Within r2SCAN, InNZr3 (Pm-3m) is found to have a ΔHf of -1.0 eV atom⁻¹.
Within r2SCAN, scandium(III) sulfide (Sc2S3) (P-1) is found to have a ΔHf of -2.2 eV atom⁻¹. In experiments on Sc2S3 (Fddd), the formation enthalpy is -1171.5 kJ/mol (298 K).
AlIn2P3 (I-4m2) was studied in r2SCAN, where its ΔHf equals -0.5 eV atom⁻¹.
Ag2CdSiS4 (P21/c) was studied in r2SCAN, where its ΔHf equals -0.6 eV atom⁻¹.
Bi8CaY7 (Fm-3m) was studied in r2SCAN, where its ΔHf equals -1.1 eV atom⁻¹.
SiS2 (P21/c) was studied in r2SCAN+D4, where its ΔHf equals -0.8 eV atom⁻¹. In experiments on SiS2 (Ibam), the formation enthalpy is -250 kJ/mol (298 K, thermochemical tables).
Within r2SCAN+rVV10, SrBi4Te4 (P-3m1) is found to have a ΔHf of -0.6 eV atom⁻¹.
In4Al2O9 (Cmcm) was studied in r2SCAN, where its ΔHf equals -2.3 eV atom⁻¹.